Computed values

Crystal, Symmetry, Theory, Remark, Highest optical phonon frequency at Γ [cm^-1], experimental value
ZrGeTe4, Cmc21, r²SCAN+rVV10, without LO-TO splitting, 239, highest zone-centre phonon 240.8 cm⁻¹ (Raman)